DFT results

SrGa4 (I4/mmm, No. 139) by LDA → atomic volume 20 Å³/atom; vs measured: volume = 21.19 Å³/atom (diffraction)